{"compound": "α-domeykite (Cu3As)", "system": "under uniaxial strain of -0.75% in the [001] direction", "method": "PET-OMAD-S (machine-learned potential)", "volume [Å³ per atom]": 13, "measured": "unstrained Cu3As (I-43d): volume = 13.91 Å³/atom (diffraction)"}
{"compound": "bcc Sn", "space_group": "Im-3m", "system": "at 0.5 GPa", "method": "GGA-PBE", "density of states at the Fermi level [states/eV per atom]": 0.602, "mean Fermi velocity [10⁵ m/s]": 14.60, "elastic constant C11 [GPa]": 39.02, "elastic constant C12 [GPa]": 54.73, "elastic constant C44 [GPa]": 17.66}
{"compound": "SnCdAs2", "space_group": "R-3m", "method": "GGA-PBEsol", "volume [Å³ per atom]": 22}
{"compound": "CuNdLaO4", "space_group": "I4mm", "method": "r²SCAN", "spin polarisation near the Fermi level [%]": 88.63, "largest spin moment on one atom [μB]": 2.537}
{"compound": "Hf2BiLiO6", "space_group": "P4/mmm", "method": "mBJ", "calculated band gap [eV]": 3.1}
{"compound": "Hf2PbBaO6", "space_group": "Pmm2", "method": "MACE-MPA-0 (machine-learned potential)", "lowest optical phonon at the zone centre (negative if imaginary) [cm⁻¹]": 28.83}
{"compound": "ZrBr4", "space_group": "P2/c", "system": "+3% biaxial strain parallel to (001)", "method": "PET-OMat-S+D3(BJ) (machine-learned potential)", "volume [Å³ per atom]": 34}
{"compound": "Sr2TiRuO6", "space_group": "P4/mmm", "system": "at 3 GPa", "method": "r²SCAN", "change in volume [%]": -1.514}